Calculated properties

- Nb5ZrN6 (space group R32): PET-MAD-S 1.6 (machine-learned potential) mean atomic volume 10.9 Å^3/atom
- SnTi3 (space group Pm-3m): PET-OMat-S (machine-learned potential) mean atomic volume 18.0 Å^3/atom
- ordered Y2Ga0.5Al0.5Sb3 (space group Pm): PET-OMat-S (machine-learned potential) mean atomic volume 29.9 Å^3/atom
- ordered BiSbS1.5Te1.5 (space group Cm), +0.75% uniaxial strain along [010]: PBE+D3(BJ) mean atomic volume 28.7 Å^3/atom
- cubic CoSe2 (space group Pa-3): GGA-PBE mean atomic volume 16.5 Å^3/atom [measured: volume 16.76 Å³/atom (diffraction)]
- Au8Ca3 (space group Im-3m): DFT-LDA mean atomic volume 20.9 Å^3/atom
- SbFeSe3 (space group R3), -1.6% uniaxial strain along [11-20]: SevenNet-0 (machine-learned potential) mean atomic volume 21.1 Å^3/atom
- GeSi2 (space group Imm2): PET-MAD-S 1.6 (machine-learned potential) mean atomic volume 21.0 Å^3/atom
- AgLiTa2S6 (space group Cmmm), at 3 GPa: GGA-PBEsol mean atomic volume 18.8 Å^3/atom
- ordered Sn0.25Ge0.75O2 (space group C2/m), +0.5% biaxial strain in the (001) plane: GGA-PBE mean atomic volume 10.5 Å^3/atom
- GaGeSbTe4 (space group I-4m2): PET-OMat-S (machine-learned potential) mean atomic volume 30.0 Å^3/atom
- Rh (space group Fm-3m), at 9 GPa: LAK mean atomic volume 14.0 Å^3/atom [measured: Rh (Fm-3m) at ambient pressure: volume 13.75 Å³/atom (diffraction)]